Computed values

r²SCAN predicts that RbNbO2 in P63/mmc has a shear elastic modulus of 92 GPa and an elastic modulus of 228 GPa.
r²SCAN predicts that Re2PtC in R-3m has a B_0 of 354 GPa.
r²SCAN gives LaTiClF6 in Pnma, #62 a magnetic moment of 0.00 μ_B/atom.
r2SCAN+rVV10 gives Rb3Sc8S12 in P-3m1 a magnetic moment of 0.00 μ_B/atom.
DD-r2SCANH with spin-orbit coupling predicts that Li2BaAl2O2N2 in P4/m, #83 has a DD-r²SCANH E_g(min. direct) − E_g(fundamental) of 0.00 eV.
r2SCAN+rVV10 predicts that Li2In4GaAlSb4Te4 in P-42m has an atomic volume of 32.1 Å³/atom.
r²SCAN gives LiFeIr3Al in Amm2, #38 a maximum local magnetic moment of 3.21 μB, a saturation magnetic polarisation J_s of 0.00 T, an unsigned degree of spin polarisation at E_F of 0.00 % and a FM stabilisation energy against the most favourable competing order of -131 meV per magnetic atom.
r²SCAN gives Ti2O2(SO4)(OH)2·2H2O in C2/c, #15 a magnetic moment of 0.00 μ_B/atom.
r2SCAN+D4 gives LaBiSb in Cmcm, #63 an atomic volume of 33.2 Å³/atom.
HSE06, as a correction to r2SCAN+rVV10 predicts that the (010) LaBi5O9 surface in Cm, #8 (remark: a learned potential puts a cut that couldn't be used 0.21 J/m² lower; the crystal distorts in a learned potential) has an ionisation potential at the HSE06 level of 5.00 eV and an electron affinity χ of the lowest-energy surface calculated with HSE06 of 2.87 eV.
r²SCAN predicts that CuAl2O4 in Fd-3m, #227 has an atomic volume of 9.4 Å³/atom. Measurements on it find a volume of 9.40 Å³/atom (diffraction).
r²SCAN predicts that CsLiMg4(BF4)10 in P-1, #2 has an area fraction of the dominant facet family in the Wulff shape of 63 %, an elongation ratio of the Wulff shape of 1.01 and a formation energy at a particle size of 5 nm of -3.253 eV/atom.
r²SCAN predicts that the (20-23) anti-NiAs-type NbN surface has an E_vac − E_F of 3.48 eV. Measurements on NbN (phase not stated) find a work function of 3.92 eV.
r2SCAN+rVV10 gives Rb8PdI6 in Pm-3m, #221 a B_0 of 12 GPa.
a learned potential, on slabs that it relaxed and DFT didn't gives VCoSi in Pnma an area-weighted surface energy of the Wulff shape (MLIP-relaxed slabs, no DFT relaxation) of 2.96 J m-2, an area fraction of the dominant facet family in the Wulff shape (MLIP-relaxed slabs, no DFT relaxation) of 33 %, a Wulff shape flatness (MLIP-relaxed slabs, no DFT relaxation) of 1.01, an elongation of the equilibrium crystal shape from slabs relaxed with a machine-learned potential rather than DFT of 1.01 and a Wulff particle sphericity Ψ (surface slabs relaxed by a machine-learning force field, not DFT) of 0.96.
r²SCAN gives the (100) La3Pd4Zn7 surface in C2/m, #12 an E_vac − E_F of 3.03 eV.